ZrTiSn [P63/mmc]; r2SCAN meta-GGA; heat of formation: -0.48 eV per atom
CaZrF6 [P42/m]; DFT (PBEsol); heat of formation: -3.84 eV per atom
TlMgMoO₄(OH) [Pna2₁], NM calculation; r2SCAN+rVV10; heat of formation: -1.99 eV per atom
GaBrCl [C2/m]; r2SCAN+D4; heat of formation: -1.04 eV per atom
YPd5P [P4/mmm]; DFT (PBEsol); heat of formation: -0.79 eV per atom
NaAlMoO₄F₂ [P2₁/c]; r2SCAN meta-GGA; heat of formation: -2.78 eV per atom
Sr₄Al₄Si₄H₃ [P3m1]; r2SCAN meta-GGA; heat of formation: -0.51 eV per atom
hexagonal BaVS3 [P63/mmc]; r2SCAN meta-GGA; heat of formation: -1.63 eV per atom
LaBiMgO₃(TeO₃) [R3]; r2SCAN meta-GGA; heat of formation: -2.11 eV per atom
Li2NiH4 [I4/mmm]; r2SCAN meta-GGA; heat of formation: -0.34 eV per atom
lithium antimonide Li₂Sb [P-62m]; DFT (PBEsol); heat of formation: -0.59 eV per atom
lithium zirconium phosphide LiZrP [P6₃/mmc]; r2SCAN meta-GGA; heat of formation: -0.94 eV per atom
gallium oxide Ga₂O₃ [P6₃/mmc]; r2SCAN meta-GGA; heat of formation: -2.00 eV per atom; vs experimental value: Ga2O3 (C2/m): formation enthalpy = -261 kcal/mol (298 K)
paraelectric LiTaO₃; r2SCAN+rVV10; heat of formation: -2.96 eV per atom; vs experimental value: LiTaO3 (rhombohedral, R3c): formation enthalpy = -1416 kJ/mol (powder, 298 K, oxide melt solution calorimetry with thermochemical cycle)
SrSmO(BO₃) [Amm2]; DFT (PBEsol); heat of formation: -3.05 eV per atom
K₂Be₂TeS₄ [Cmcm]; r2SCAN+rVV10; heat of formation: -1.02 eV per atom
Ni-Zn compound Ni₂Zn₃ [I4/mmm]; r2SCAN meta-GGA; heat of formation: -0.20 eV per atom
Ba₂(CN₂)F₂ [Fmm2]; r2SCAN meta-GGA; heat of formation: -2.28 eV per atom
BiMg3Br3 [Pm-3m]; r2SCAN+rVV10; heat of formation: -1.10 eV per atom
Ge₄Si [I4₁/a]; r2SCAN+rVV10; heat of formation: 0.01 eV per atom
Ni2SbTe2 [P63/mmc]; r2SCAN meta-GGA; heat of formation: -0.27 eV per atom
LiCuO2 [P21/c]; r2SCAN+rVV10; heat of formation: -1.32 eV per atom
Sr-Ir-Pb compound SrIrPb₃ [Pm-3m]; r2SCAN meta-GGA; heat of formation: 0.04 eV per atom
Li₄Cu₂SbAs [I-42d]; r2SCAN meta-GGA; heat of formation: -0.51 eV per atom